First-principles data

We ran diffusion Monte Carlo on cohesion (with LDA's fixed nodes) on Ba2Se3 in C2/m and found that its E_coh (DMC) is 4.16 eV/atom.

When BaSr2Y2Cu2PtO10 in Cm is calculated with r²SCAN+U+rVV10, the cell volume per atom is 13.6 Å3/atom.

When Ca2TaMoO6 in P21/c (double counting: following, kelvin: 600) is calculated with r²SCAN+DMFT at 600 K, paramagnetic, the calculated paramagnetic-phase band gap from dynamical mean-field theory is 2.2 eV, the maximum persistent local magnetic moment along one axis in the paramagnetic state (DMFT) is 2.73 μ_B and the largest instantaneous local magnetic moment along one axis from DMFT is 2.90 μ_B.

We ran r2SCAN on tetragonal Nb5Ge3 and found that its modulus of rigidity (G) is 102 GPa and its Young's modulus is 260 GPa.

When TiFePt2 in P4/mmm is calculated with r2SCAN, the calculated band-gap energy is 0.00 eV.

We ran HSE06 on CsS3Br2 in P-1 and found that its calculated minimum vertical gap between the valence and conduction bands is 2.88 eV.

When scandium borate (ScBO3) in Cmcm is calculated with r2SCAN, the bulk elastic modulus is 196 GPa. Measurements on ScBO3 (R-3c) find a bulk modulus of 166 GPa (synchrotron powder XRD in a diamond anvil cell at room temperature).

We ran r2SCAN on L11 PdAg in R-3m and found that its cell volume per atom is 15.9 Å3/atom.

We ran r2SCAN on La2IrB10 in Pbam and found that its formation enthalpy is -0.68 eV/atom.

When BaYAgTe3 in Cmcm is calculated with r²SCAN+rVV10, the ρ is 6.19 g/cm³, the energy above the convex hull of competing phases is -32 meV atom⁻¹ and the atomisation energy per atom is 4.37 eV/atom.

When Ba3Pd7B2 in R-3m is calculated with r²SCAN+Gutzwiller, the DFT+Gutzwiller mass renormalization is 1.00, the electronic specific heat coefficient per formula unit (Gutzwiller approximation) is 12.8 mJ/(mol K²) and the single-axis root-mean-square local moment of the most magnetic atom in the Gutzwiller approximation is 0.57 μ_B.

When Ba2CdAs2 in Cmc21 is calculated with r²SCAN+rVV10, the cell volume per atom is 32.2 Å3/atom. In the lab, it shows a volume of 32.18 Å³/atom (150 K, diffraction).

When Ga4GeSb2Se in I-4 is calculated with r2SCAN, the cell volume per atom is 26.2 Å3/atom.

When Cd5TeS4 in I-4m2 is calculated with derived from G0W0 from HSE06, the band gap increase from HSE06 to G0W0 is 0.51 eV.

When MnFe2B4(112) surface in Immm is calculated with r²SCAN+rVV10, the vacuum work function is 5.09 eV.

When Fe2Co3Al in Cmmm is calculated with r2SCAN, the formation enthalpy is -0.32 eV/atom.

When GaSiO3 in P21 is calculated with r2SCAN, the cell volume per atom is 14.9 Å3/atom.

We ran r2SCAN on Sc3Ni2Zn3(10-11) surface in P-62m (NSP calculation) and found that its surface energy per unit area is 1.48 J/m^2.

We ran r²SCAN+rVV10 on BaPtAs2 in Cmcm and found that its magnetic moment per atom is 0.00 Bohr magnetons per atom.

We ran r2SCAN on Ti2Ge3(110) surface in Cmce and found that its surface energy per unit area is 1.28 J/m^2.

When K2NaAlAs2 in Ibam is calculated with r2SCAN, the ρ is 2.84 g/cm³, the energy above the convex hull of competing phases is -62 meV atom⁻¹ and the atomisation energy per atom is 2.75 eV/atom. When it is measured, the density is 2.85 g/cm³ (orthorhombic, X-ray density).

We ran r²SCAN+U on juangodoyite Na2Cu(CO3)2 in P21/c (remark: the magnetic order is undecided) and found that its largest local moment is 0.69 μ_B, its magnetization is 0.09 T and its FM stabilisation energy against the most favourable competing order is 0.0 meV per magnetic atom.

We ran r2SCAN on Ca6Si6O17(OH)2 in P-1 and found that its magnetic moment per atom is 0.00 Bohr magnetons per atom.

When Ba2GaGeN in P21/m is calculated with r2SCAN, the bulk elastic modulus is 44 GPa.

We ran r²SCAN+DMFT at 600 K with a fixed double counting, paramagnetic on Ti3Mn in Immm and found that its calculated paramagnetic-phase band gap from dynamical mean-field theory is 0.0 eV, its effective mass enhancement from dynamical mean-field theory is 1.10, its electronic specific heat coefficient γ per formula unit from dynamical mean-field theory is 6.5 mJ/(mol K²), its largest instantaneous local magnetic moment along one axis from DMFT is 1.73 μ_B and its maximum persistent local magnetic moment along one axis in the paramagnetic state (DMFT) is 0.10 μ_B.

When FeRh6B3(20-1) surface in Cm is calculated with r2SCAN, the surface energy per unit area is 2.19 J/m^2.

When gray selenium is calculated with diffusion Monte Carlo on cohesion (with LDA's fixed nodes, against r²SCAN+rVV10), the DMC correction to the cohesive energy is -0.23 eV/atom.

When Zn2TeSe in P-4m2 is calculated with HSE06+D3, the cell volume per atom is 24.8 Å3/atom.

When LiTlCl2 in Cmcm is calculated with r²SCAN+rVV10, the bulk elastic modulus is 26 GPa.

We ran the RPA on formation and cohesion (on r²SCAN's orbitals) on SrRuSi in P4/nmm and found that its E_coh (RPA) is 4.72 eV/atom and its random-phase-approximation (RPA) formation energy is -0.53 eV/atom.

When Ga3AlO6 in R-3 is calculated with HSE06, the calculated band-gap energy is 5.28 eV. When Al0.5Ga1.5O3 (alloy, monoclinic beta, C2/m) is measured, the band gap is 5.15 eV (film, XPS energy loss onset).

We ran r²SCAN+U on Mg3NiO4 in R-3m and found that its formation enthalpy is -2.60 eV/atom.